{"formula": "orthorhombic Mo4Co3Ir", "sg": "Pmm2", "xc": "SevenNet-0 (machine-learned potential)", "enthalpy of mixing ΔH_mix from the Pmma end members MoIr and MoCo [meV/atom]": 19.64}
{"formula": "tetragonal Cs2SCl4Br2", "sg": "I4/mmm", "case": "(101) surface plane, d_slab = 11.9 Å", "xc": "r2SCAN meta-GGA", "IP [eV]": 6.35}
{"formula": "orthorhombic MgSn2Sb2", "sg": "Cmc21", "case": "(100) surface plane, d_slab = 9.5 Å", "xc": "r2SCAN meta-GGA", "surface energy σ [J/m^2]": 0.32}
{"formula": "HfZr2TiS8", "sg": "P2", "xc": "HSE06+D3", "calculated band gap [eV]": 1.50}
{"formula": "HfSHBr", "case": "indium substituting for hafnium in a sheet, sublattice concentration 1/9", "xc": "DFT-LDA", "remark": "doubtful", "vacuum work function [eV]": 6.55}
{"formula": "Rh2Cu5", "sg": "P-1", "case": "Zn substituting for Cu (next to 8 Cu and 4 Rh), 1 in 20", "xc": "r2SCAN meta-GGA", "a-axis length [Å]": 4.449, "cell length b [Å]": 6.159, "unit cell dimension c [Å]": 6.766, "average bond length at the dopant site (12 nearest neighbors) [Å]": 2.598, "relative change in volume per atom [%]": 0.440}
{"formula": "orthorhombic Sr2CdO3", "sg": "Immm", "case": "(100) surface plane, d_slab = 10.6 Å", "xc": "DFT (PBEsol)", "EA [eV]": 2.89}
{"formula": "CsCl-type rhodium aluminide", "case": "scandium substituting for rhodium, sublattice concentration 1/16", "xc": "HSE06 hybrid DFT", "electronic density of states near the Fermi level (within about 0.4 eV) [states/eV per atom]": 0.256}
{"formula": "rhombohedral Ge13Si", "sg": "R3", "xc": "PET-OMAD-S (machine-learned potential)", "Voigt–Reuss–Hill shear modulus [GPa]": 40.51, "Young's modulus E in the Hill approximation [GPa]": 100.9, "elastic stiffness coefficient c11 [GPa]": 125.9, "elastic stiffness coefficient c12 [GPa]": 39.63, "elastic stiffness coefficient c13 [GPa]": 32.34, "elastic stiffness coefficient c33 [GPa]": 133.3}
{"formula": "zircon-type yttrium orthovanadate", "xc": "DFT (PBEsol)", "electron effective mass m* [m₀]": 1.11}
{"formula": "rhombohedral InNbO3", "sg": "R-3", "case": "ultrathin sheet, thickness of 4 layers", "xc": "r2SCAN meta-GGA", "IP [eV]": 4.22}
{"formula": "RuAl2", "sg": "Fddd", "case": "(100) surface, 5.9 Å film", "xc": "r2SCAN meta-GGA", "calculated band gap [eV]": 0.00, "measured": "bulk RuAl2 (Fddd): band gap 0.3 eV (polycrystal, 95% dense, Arrhenius fit of resistivity above 500 K)"}
{"formula": "LiC2HO2", "sg": "P-1", "case": "As substituting for O (site 2 of 2), 1 in 16", "xc": "DFT (PBEsol)", "remark": "doubtful: the cell isn't fully relaxed", "total spin moment per cell [μB]": 1, "largest on-site spin moment [μB]": 0.237}
{"formula": "rhombohedral VMo6", "sg": "R-3m", "xc": "DFT (PBEsol)", "lowest Γ-point phonon frequency excluding acoustic modes (imaginary reported as negative) [cm⁻¹]": 176.2}
{"formula": "cubic MgHfRhGa", "sg": "F-43m", "xc": "vdW-DF2", "electronic density of states near the Fermi level (within about 0.4 eV) [states/eV per atom]": 0.466}
{"formula": "cubic Ta2WMn", "sg": "Fm-3m", "case": "chromium substituting for tungsten, 12.5% Cr doping", "xc": "GAM", "electronic density of states near the Fermi level (within about 0.4 eV) [states/eV per atom]": 0.705}
{"formula": "monoclinic Cs2CaZn2Se2S2", "sg": "C2/m", "xc": "DFT (PBEsol)", "total (electronic + ionic) dielectric constant": 10.5}
{"formula": "hexagonal CmCl3", "sg": "P63/m", "case": "(10-10) surface plane, d_slab = 19.1 Å", "xc": "r2SCAN meta-GGA", "magnetic moment [μB/atom]": 1.75}
{"formula": "tetragonal Ag4Zn5Al", "sg": "P4/mmm", "case": "(110) surface plane, d_slab = 3.9 Å", "xc": "r2SCAN meta-GGA", "surface energy σ [J/m^2]": 1.00}
{"formula": "tetragonal BaCo2P4", "sg": "I4/mmm", "case": "copper substituting for cobalt, sublattice concentration 1/8", "xc": "HSE06 hybrid DFT", "electronic density of states near the Fermi level (within about 0.4 eV) [states/eV per atom]": 0.367}
{"formula": "rhombohedral W2MoSi5C8", "sg": "R3m", "xc": "PET-OMAD-S (machine-learned potential)", "formation energy from the elements [eV per atom]": 0.15}
{"formula": "monoclinic In3AsS3", "sg": "Cm", "case": "(010) surface plane, d_slab = 8.1 Å", "xc": "DFT-LDA", "calculated band gap [eV]": 1.34}
{"formula": "tetragonal In3GaAl4N8", "sg": "P-4", "case": "neutral gallium-on-indium antisite (site 2 of 2), supercell size: 32 atoms", "xc": "r2SCAN meta-GGA", "calculated largest spacing between adjacent energy levels near the Fermi level [eV]": 2.225, "calculated energy gap between occupied and unoccupied states [eV]": 2.225}
{"formula": "TiS", "sg": "P63/mmc", "case": "Sc substituting for Ti, 1 in 18", "xc": "DFT (PBEsol)", "substitution energy E_sub [eV]": -0.39}